{"formula": "AgAl6", "sg": "#12", "case": "Ag-site Mg, 1-in-4 replacement", "xc": "PBEsol", "lattice parameter a [Å]": 9.080, "lattice constant b [Å]": 4.044, "c lattice constant [Å]": 6.371, "avg. dopant–NN distance (12 neighbors) [Å]": 2.885, "relative change in mean atomic volume [%]": 0.678}
{"formula": "MgZn3O4", "sg": "#6", "case": "Zn-site Al (site 2 of 3), with 16.7% aluminum", "xc": "PBEsol", "calculated widest gap in the density of states around EF [eV]": 1.185, "calculated ε(lowest unoccupied) − ε(highest occupied) [eV]": 0.000, "measured": "MgZn3O4 (alloy, P63mc): band gap 3.83 eV (film, optical absorption)"}
{"formula": "K2Na3Cl5", "sg": "#139", "case": "(100) surface plane, 6.3-Å-thick slab", "xc": "PBE+D3", "calculated energy gap [eV]": 4.04}
{"formula": "Ca2F3Cl", "sg": "#160", "xc": "PBE", "c33 [GPa]": 54.33, "c44 [GPa]": 17.54}
{"formula": "TiPtSi", "sg": "#62", "case": "neutral Pt-on-Ti antisite, 24-atom simulation cell, with respect to the elemental phases", "xc": "PBEsol", "remark": "doubtful: it includes the strain energy of another functional's geometry", "formation energy [eV]": 1.97}
{"formula": "Hf3ZrS4Se4", "sg": "#6", "xc": "HSE06", "calculated direct gap Eg,dir [eV]": 1.314}
{"formula": "lithium hydrosulfide", "sg": "#40", "case": "neutral Li interstitial, 48-atom simulation cell, with respect to the elemental phases", "xc": "PBE", "remark": "doubtful: it includes the strain energy of another functional's geometry", "formation energy [eV]": 0.99}
{"formula": "cubic nickel diphosphide", "sg": "#205", "case": "(001) surface plane, 5.4-Å-thick slab", "xc": "PBEsol", "ionization potential [eV]": 5.00}
{"formula": "δ-GaSe", "sg": "P63mc", "case": "sheet, 2 layers", "xc": "LDA", "calculated energy gap [eV]": 1.39, "measured": "GaSe (P63mc): band gap 2.3 eV (film, 3 layers, 77 K, scanning tunnelling spectroscopy)"}
{"formula": "chromium silicon telluride", "case": "2D slab", "xc": "PBE", "lattice parameter a [Å]": 6.829, "z_max − z_min of the atomic positions [Å]": 3.447}
{"formula": "cubic barium fluoride", "sg": "#225", "case": "neutral F vacancy, supercell of 24 atoms, under fluorine-rich conditions", "xc": "PBEsol", "formation energy [eV]": 6.40}
{"formula": "Ge3C", "sg": "#156", "xc": "PET-OMAD-S (machine-learned potential)", "volume per atom [Å³ per atom]": 16.9}